DFT results

| Compound | observed | Theory | Volume [Å³/atom] |
|---|---|---|---|
| monoclinic lithium manganese(III) oxide | LiMnO2 (Pmmn): volume = 9.26 Å³/atom (diffraction) | DFT-r2SCAN | 9 |